Computed values

Within DFT-HSE06, P substituting for Sb in Zr5TaSb2 (space group C2/c) (1 in 8) is found to have an electronic DOS in a window of about ±0.4 eV centered on the Fermi energy of 0.616 states/eV per atom. Co replacing Pd in PdAl (space group P213, no. 198) (1-in-16 replacement) was studied in r2SCAN+rVV10, where its electronic DOS in a window of about ±0.4 eV centered on the Fermi energy equals 0.320 states/eV per atom. Within vdW-DF2, In replacing Mg in MgTi2Sn (space group P4/mmm, no. 123) (1-in-8 replacement) is found to have an electronic DOS in a window of about ±0.4 eV centered on the Fermi energy of 1.014 states/eV per atom. Al replacing Si in Ti3Si (space group Cmcm, no. 63) (1-in-8 replacement) was studied in DFT-r2SCAN, where its electronic DOS in a window of about ±0.4 eV centered on the Fermi energy equals 0.891 states/eV per atom. Within DFT-r2SCAN, a neutral Au antisite on the Pd site in SrPd3Au2 (space group P6/mmm, no. 191) (supercell of 36 atoms) is found to have an electronic DOS in a window of about ±0.4 eV centered on the Fermi energy of 0.483 states/eV per atom. Ta substituting for Pu in SrPuO4 (space group R-3m) (25% Ta) was studied in DFT-r2SCAN (remark: doubtful), where its electronic DOS in a window of about ±0.4 eV centered on the Fermi energy equals 0.139 states/eV per atom and its electron spin polarization in an energy window around EF equals 87.22 %. Within DFT (LDA), MgSc2Al9 (space group P4/mmm, no. 123) is found to have an electronic DOS in a window of about ±0.4 eV centered on the Fermi energy of 0.388 states/eV per atom. A neutral vacancy on the Sc sublattice in Y3Sc2 (space group R-3m, no. 166) (supercell of 35 atoms) was studied in SOGGA11, where its electronic DOS in a window of about ±0.4 eV centered on the Fermi energy equals 1.756 states/eV per atom. Within r2SCAN+rVV10, RuIr3 (space group P4/mmm, no. 123) is found to have an electronic DOS in a window of about ±0.4 eV centered on the Fermi energy of 0.865 states/eV per atom. Within mTASK, Cs2RuCl2Br4 (space group I4/mmm, no. 139) is found to have an electronic DOS in a window of about ±0.4 eV centered on the Fermi energy of 0.216 states/eV per atom, an electron spin polarization in an energy window around EF of -99.86 % and a highest spin moment of any atom of 1.705 μ_B. Within N12, Co replacing Ni (site 2 of 3) in PdNi6 (space group I4/mmm, no. 139) (1-in-30 replacement) is found to have an electronic DOS in a window of about ±0.4 eV centered on the Fermi energy of 1.517 states/eV per atom, an electron spin polarization in an energy window around EF of -59.73 %, a cell spin magnetic moment of 19.35 μ_B and a highest spin moment of any atom of 1.723 μ_B. Mn replacing Pd in TaPd2 (space group Immm, no. 71) (1-in-18 replacement) was studied in DFT-r2SCAN, where its electronic DOS in a window of about ±0.4 eV centered on the Fermi energy equals 0.580 states/eV per atom, its electron spin polarization in an energy window around EF equals -5.15 %, its cell spin magnetic moment equals 3.88 μ_B and its highest spin moment of any atom equals 3.917 μ_B. Within DFT-HSE06, Ta2Mn3Ge (space group R-3m, no. 166) is found to have an electronic DOS in a window of about ±0.4 eV centered on the Fermi energy of 0.373 states/eV per atom, an electron spin polarization in an energy window around EF of 2.43 % and a highest spin moment of any atom of 2.789 μ_B. La3RhAl3Ge2 (space group P31m, no. 157) was studied in rMGGAC, where its electronic DOS in a window of about ±0.4 eV centered on the Fermi energy equals 0.344 states/eV per atom. A neutral vacancy on the C sublattice (next to 3 Ta and 3 W) in Ta5W2VC8 (space group Cm, no. 8) (supercell of 48 atoms) was studied in mBEEF, where its electronic DOS in a window of about ±0.4 eV centered on the Fermi energy equals 0.349 states/eV per atom. Mg7CuPb4 (space group Imm2) (close pair) was studied in vdW-DF3-opt2, where its electronic DOS in a window of about ±0.4 eV centered on the Fermi energy equals 0.235 states/eV per atom. Within DFT-r2SCAN, Zr substituting for W (site 2 of 2) in W2Mo7Pt3 (space group Pm) (1 in 4) is found to have an electronic DOS in a window of about ±0.4 eV centered on the Fermi energy of 0.824 states/eV per atom. B2 TaRu (space group Pm-3m, no. 221) was studied in DFT-r2SCAN, where its electronic DOS in a window of about ±0.4 eV centered on the Fermi energy equals 1.314 states/eV per atom. Si replacing Ge in ZrCuGeAs (space group P4/nmm, no. 129) (12.5% Si doping) was studied in r2SCAN+D3(BJ), where its electronic DOS in a window of about ±0.4 eV centered on the Fermi energy equals 0.155 states/eV per atom. Al6Sb5As (space group P-62m, no. 189) was studied in DFT-PBEsol, where its electronic DOS in a window of about ±0.4 eV centered on the Fermi energy equals 0.376 states/eV per atom, its highest Γ-point phonon frequency of the simulation cell equals 293.4 cm-1 and its formation energy referenced to the P63/mmc phases of AlAs and AlSb equals 7.533 meV per atom. Hg replacing Ga in SrPtGa (space group P63/mmc, no. 194) (1-in-8 replacement) was studied in DFT-r2SCAN, where its electronic DOS in a window of about ±0.4 eV centered on the Fermi energy equals 0.525 states/eV per atom. Within r2SCAN+rVV10, the neutral Ba self-interstitial in Ba2ScZrO6 (space group Fm-3m, no. 225) (supercell of 30 atoms) is found to have an electronic DOS in a window of about ±0.4 eV centered on the Fermi energy of 0.569 states/eV per atom. Within BEEF-vdW, Sb on a lattice site in hcp elemental ruthenium (space group P63/mmc, no. 194) (1-in-36 replacement) is found to have an electronic DOS in a window of about ±0.4 eV centered on the Fermi energy of 0.884 states/eV per atom. Within DFT-HSE06, a neutral Ru vacancy (11-fold site) in CaRu6P4 (space group P-6m2) (33-atom cell) is found to have an electronic DOS in a window of about ±0.4 eV centered on the Fermi energy of 0.370 states/eV per atom. Pd5Sn7 (space group I4mm, no. 107) was studied in DFT-r2SCAN, where its electronic DOS in a window of about ±0.4 eV centered on the Fermi energy equals 0.352 states/eV per atom. manganese aluminium boride MAB phase (space group Cmmm, no. 65) was studied in DFT-HSE06, where its electronic DOS in a window of about ±0.4 eV centered on the Fermi energy equals 0.127 states/eV per atom, its electron spin polarization in an energy window around EF equals 71.47 % and its highest spin moment of any atom equals 0.623 μ_B. Experimentally, Mn2AlB2 (Cmmm) has an ordered moment of 0.71 μB (for Mn, at 1.6 K, by neutron diffraction). Within DFT-HSE06, the neutral In self-interstitial in In3Ga3AsSb5 (space group Cm, no. 8) (supercell of 36 atoms) is found to have an electronic DOS in a window of about ±0.4 eV centered on the Fermi energy of 0.110 states/eV per atom. Within DFT-r2SCAN, In replacing Al (site 6 of 6) in PtNiCu2Al6 (space group P3m1, no. 156) (1-in-24 replacement) is found to have an electronic DOS in a window of about ±0.4 eV centered on the Fermi energy of 0.185 states/eV per atom. A neutral vacancy on the Zn sublattice in CaZn4Al2 (space group I4/mmm, no. 139) (supercell of 28 atoms) was studied in AM05, where its electronic DOS in a window of about ±0.4 eV centered on the Fermi energy equals 0.355 states/eV per atom. A neutral Al vacancy in Ti4Fe5Al (space group P4/mmm) (40-atom cell) was studied in DFT-PBEsol, where its electronic DOS in a window of about ±0.4 eV centered on the Fermi energy equals 0.830 states/eV per atom, its electron spin polarization in an energy window around EF equals -12.78 %, its cell spin magnetic moment equals 1.532 μ_B and its highest spin moment of any atom equals 0.220 μ_B. MnRh6SiAs3 (space group P-6m2, no. 187) was studied in DFT-HSE06, where its electronic DOS in a window of about ±0.4 eV centered on the Fermi energy equals 0.318 states/eV per atom, its electron spin polarization in an energy window around EF equals -6.67 % and its highest spin moment of any atom equals 4.631 μ_B. A neutral vacancy on the Ti sublattice (next to 2 Ag, 7 Al, 3 Cu and 4 Ti) in Ti4AgCu3Al4 (space group Amm2, no. 38) (supercell of 36 atoms) was studied in r2SCAN+rVV10, where its electronic DOS in a window of about ±0.4 eV centered on the Fermi energy equals 0.533 states/eV per atom, its electron spin polarization in an energy window around EF equals 3.43 %, its cell spin magnetic moment equals 13.97 μ_B and its highest spin moment of any atom equals 1.204 μ_B.